Within GFN1-xTB (tight binding), tetragonal SnSi<sub>3</sub> (space group P-4m2) (shear strain of +1.2% between the [001] and [100] directions) is found to have an E(ε) − E(0) of 0.420 meV atom⁻¹ and a stress in shear of 0.464 GPa. Within PBE+D3, orthorhombic TlHg<sub>3</sub>O<sub>2</sub> (space group Pmma) is found to have a calculated bandgap energy of 0.00 eV. Within DFT (PBEsol), rhombohedral BiSb (space group R3m) is found to have a frequency of the lowest Γ-point optical mode (negative values denote imaginary frequencies) of 89.28 1/cm. Within DFT (PBEsol), tetragonal Sr₂RuSnO₆ (space group P4/mbm, tetragonal) is found to have a theoretical density of 6.499 g/cm³, a mean nearest-neighbour (NN) spacing of 2.118 angstrom, a lattice parameter a of 5.524 angstrom and a lattice constant c of 8.222 angstrom. A sheet of Ti2S3Se was studied in r2SCAN+rVV10, where its electron affinity (EA) equals 5.68 eV. NaAgSe (space group I4/mmm) was studied in DFT (PBE), where its formation energy from the elements equals -0.59 eV per atom. Within HSEsol, trigonal CaAlSiH (space group P3m1) is found to have a calculated bandgap energy of 0.83 eV. cubic Ag<sub>2</sub>Se (space group Fm-3m) (+1.2% biaxial strain parallel to (001)) was studied in PBE+D3(BJ), where its E(ε) − E(0) equals 0.104 meV atom⁻¹ and its mean biaxial stress (tension positive) equals 0.128 GPa. Within WC, tetragonal YScAl<sub>2</sub>N<sub>4</sub> (space group P4/mmm) is found to have a m<sub>h</sub>* (harmonic average over directions) of 0.274 m₀. tetragonal Sr<sub>2</sub>SbNbO<sub>6</sub> (space group P4/mmm) was studied in DFT (PBE), where its theoretical density equals 5.491 g/cm³, its mean nearest-neighbour (NN) spacing equals 2.221 angstrom, its lattice parameter a equals 4.186 angstrom, its lattice constant c equals 8.386 angstrom and its avg. NN distance at the Sb site (6 neighbors) equals 2.144 angstrom. trigonal Cd<sub>3</sub>HgS<sub>3</sub>Se (space group P3m1) was studied in DFT (r2SCAN), where its calculated direct band gap equals 0.800 eV. Within DFT (PBE), hexagonal NaNbSe<sub>2</sub> (space group P6<sub>3</sub>/mmc) (+2.4% biaxial strain parallel to (0001)) is found to have a m<sub>h</sub>* (harmonic average over directions) of 0.711 m₀. Within DFT-LDA, tetragonal AlInSb<sub>2</sub> (space group P-4m2) (ε_[001] = -0.75%, uniaxial) is found to have an average volume per atom of 31.0 A^3/atom. NiAs-type MoN (-0.8% biaxial strain parallel to (11-20)) was studied in DFT (PBEsol), where its lattice parameter a equals 2.819 angstrom, its lattice constant c equals 5.601 angstrom, its theoretical density equals 9.409 g/cm³, its mean nearest-neighbour (NN) spacing equals 2.149 angstrom, its shortest N nearest-neighbour distance equals 2.149 angstrom and its longest N bond length in the first coordination shell equals 2.152 angstrom. Measurements on unstrained MoN (hexagonal) find a density of 9.18 g/cm³ (theoretical (full) density). Within DFT (PBEsol), tetragonal IrO<sub>2</sub> (space group P4<sub>2</sub>/mnm) (ε_[110] = -3%, uniaxial) (remark: without LO-TO splitting) is found to have a maximum zone-center phonon frequency (no LO-TO splitting) of 826 1/cm. When unstrained IrO2 (rutile, P42/mnm) is measured, the highest zone-centre phonon is 752 cm⁻¹ (Raman scattering). tetragonal TaTiAl<sub>2</sub> (space group I4/mmm) was studied in DFT (PBE) (remark: without LO-TO splitting), where its maximum zone-center phonon frequency (no LO-TO splitting) equals 314 1/cm.